According to DFT-PBE, STe2V2 (space group P3m1) ((0001) in-plane biaxial strain of -2.4%) has a mean in-plane normal stress in the tension-positive convention of -5.552 GPa.
According to MACE-MPA-0 (machine-learned potential), Ba2VNbO6 (space group P4/mmm) (-0.75% uniaxial strain along [001]) has an atomic volume of 14.0 Å³ per atom.
At the DFT (LDA) level, a freestanding sheet of Sb2Se2Te (biaxial in-plane strain ε = +3%) (remark: without LO-TO splitting) shows a highest Γ-point phonon frequency of 187 cm-1.
According to DFT-PBEsol, Fe2RhCo (space group Fm-3m) has an a-axis length of 5.780 Å, a crystal density of 9.407 g/cm³ and an average nearest-neighbor distance of 2.503 Å.
At the DFT-PBE level, Cd2GeO6Sn (space group R3) ((0001)-plane biaxial strain: +2.4%, cell clamped out of plane) shows a computed band gap of 0.73 eV.
At the DFT-PBEsol level, Pb9Si7 (space group Cm) (at the lattice parameters of Sn9Si7) shows a DOS near E_F (about ±0.4 eV) of 0.472 states/eV per atom.
As measured, unstrained CdS (P63mc) has a volume of 25.12 Å³/atom (diffraction). According to DFT-PBEsol, wurtzite CdS (space group P63mc) (-1% biaxial strain in the (10-10) plane) has an atomic volume of 24.6 Å³ per atom.
Experiment gives unstrained BeO (P63mc) a band gap of 10.6 eV. At the GW (G0W0 from PBEsol) level, wurtzite BeO ((0001) in-plane biaxial strain of -0.5%) shows a computed lowest direct band-gap energy E_dir of 10.49 eV.
According to PET-OMAD-S (machine-learned potential), C2ScTa (space group R-3m) has a G_Hill of 169.2 GPa, a Young's modulus E in the Hill approximation of 406.0 GPa, an elastic stiffness c11 of 455.4 GPa, an elastic stiffness c12 of 105.7 GPa, an elastic stiffness c13 of 121.5 GPa and an elastic stiffness c33 of 419.6 GPa.
According to DFT-r2SCAN, a freestanding sheet of MoS4W has an ionisation energy of 6.04 eV.
Experimentally, FeNi (alloy, Fm-3m) has an ordered moment of 2.6 μB (for Fe, neutron diffuse scattering). According to DFT-r2SCAN, FeNi (space group Pm-3m) has a DOS near E_F (about ±0.2 eV) of 1.302 states/eV per atom, a mean Fermi speed of 2.919 10⁵ m/s, a spin polarisation near the Fermi level of -77.43 % and a maximum spin magnetic moment on a single atom of 3.112 Bohr magnetons.
At the DFT-PBE level, Pb2ScSe6Ta (space group Fm-3m) shows a lowest optical-branch frequency at the BZ center (negative for an imaginary mode) of -116.8 cm-1.
Experimentally, N4Si3 (P31c) has a formation enthalpy of -850.9 kJ/mol, or -1.26 eV/atom (α). According to DFT-PBE, α-N4Si3 has a ΔE_f of -1.06 eV/atom.
At the DFT-r2SCAN level, Cr3F12NaRb2 (space group R-3m) shows a maximum spin magnetic moment on a single atom of 2.860 Bohr magnetons.
At the optB88-vdW level, MnPtCo2 (space group Cmm2) (on the lattice of MnFeCo2) shows a DOS near E_F (about ±0.2 eV) of 1.490 states/eV per atom, a spin polarisation near the Fermi level of -30.04 % and a maximum spin magnetic moment on a single atom of 2.167 Bohr magnetons.
Experimentally, O2Ti (rutile, P42/mnm) at ambient pressure has a density of 4260 kg/m³ (298 K). At the DFT-PBE level, O2Ti (space group Fd-3m) (at a pressure of 3 GPa) shows an a-axis length of 8.317 Å, a crystal density of 1.844 g/cm³, an average nearest-neighbor distance of 1.801 Å, a min. O–1NN distance of 1.801 Å, a maximum first-shell O–neighbour separation r_max of 1.801 Å and a ΔV/V of -3.066 %.